DFT results

Li3 Pb1 (space group No. 225) (P = 3 GPa) was studied in PET-OMAD-S (machine-learned potential), where its volume equals 16.4 Å³/atom. Experimentally, Li3 Pb1 (Fm-3m) at ambient pressure has a volume of 18.69 Å³/atom (diffraction). Ba1 N2 O2 Sr4 (space group No. 12) was studied in MACE-MPA-0 (machine-learned potential), where its volume equals 22.3 Å³/atom. Cd2 Cs1 P2 Rb1 (space group No. 164) was studied in TM, where its volume equals 30.4 Å³/atom. Ga3 Mg2 Pd1 (space group No. 25) was studied in PBEsol, where its volume equals 17.2 Å³/atom. Within PBEsol, Mg1 O7 Sb2 Zn1 (space group No. 5) is found to have a volume of 13.9 Å³/atom. Within HSE06, In1 Zn1 Zr6 (space group No. 200) is found to have a volume of 21.6 Å³/atom. Within LDA, Co1 Pt1 Si4 (space group No. 166) is found to have a volume of 13.9 Å³/atom. As4 Ca4 Cd1 Zn1 (space group No. 8) was studied in rev-vdW-DF2, where its volume equals 24.5 Å³/atom. Al1 Pd3 (space group No. 194) was studied in SevenNet-0 (machine-learned potential), where its volume equals 15.0 Å³/atom. Within PBEsol, Ag1 Li1 Nb2 O6 (space group No. 146) is found to have a volume of 11.5 Å³/atom. As1 Ca1 Ge1 Ru2 (space group No. 107) ((100) in-plane biaxial strain of +0.5%) was studied in PBEsol, where its volume equals 17.8 Å³/atom. As4 B1 In4 P1 (space group No. 44) was studied in HISS, where its volume equals 24.1 Å³/atom. Within r2SCAN, Bi2 O6 Sr1 Zr1 (space group No. 146) (P = 8 GPa) is found to have a volume of 14.5 Å³/atom. Within HISS, Ag2 Fr1 Rb1 Se1 Te1 (space group No. 12) is found to have a volume of 34.3 Å³/atom. BiTeBr (bismuth tellurobromide) (space group No. 11) was studied in HSE06+D3(BJ), where its volume equals 33.7 Å³/atom. Within LDA, RbCaSbI6 (space group P312) (remark: doubtful: it relaxed to a cell whose proportions differ from the given one's by over 8%) is found to have a volume of 42.5 Å³/atom.